Simulation summary

Ac6PtI10 (space group P-1) by r2SCAN+rVV10 => formation energy -1.59 eV per atom
CsCr2F5 (space group Cmmm) by r2SCAN+U => formation energy -2.79 eV per atom
CaFeO3 (calcium ferrate(IV)) (space group Pnma) by PBE => formation energy -2.00 eV per atom
Ba2OClF (space group Cmme) by r2SCAN+rVV10 => formation energy -3.31 eV per atom
orthorhombic dicalcium silicide by r2SCAN+rVV10 => formation energy -0.56 eV per atom [observed: formation enthalpy = -168 kJ/mol (powder, 298 K, Knudsen effusion mass spectrometry and microbalance)]
Mn2O2F (space group Imma) by r2SCAN => formation energy -2.28 eV per atom
YMn3B2 (space group P6/mmm) by r2SCAN => formation energy -0.32 eV per atom
RbF (space group P63/mmc) by r2SCAN => formation energy -2.86 eV per atom [observed: RbF (Fm-3m): formation enthalpy = -557.7 kJ/mol, or -2.89 eV/atom (298 K)]
La4Cu6O4Se5 (space group I4/mmm) by r2SCAN => formation energy -1.88 eV per atom
LiSc2NiSi2 (space group P-62m) by r2SCAN => formation energy -0.71 eV per atom
Tl2CO3 (dithallium carbonate) (space group Cm) by r2SCAN => formation energy -1.21 eV per atom [observed: Tl2CO3 (C2/m): formation enthalpy = -700 kJ/mol, or -1.209 eV/atom (298 K)]
BaMnCu3Ge3 (space group P4/nmm) by r2SCAN+rVV10 => formation energy -0.21 eV per atom
Ti2VAs2 (space group I4/mmm) by r2SCAN => formation energy -0.90 eV per atom
LiVF3 (space group R-3m) by r2SCAN => formation energy -2.58 eV per atom
NaPdGe (space group P2_13) by r2SCAN => formation energy -0.24 eV per atom
Na2ZnSiSe4 (space group I-4) by r2SCAN+rVV10 => formation energy -0.94 eV per atom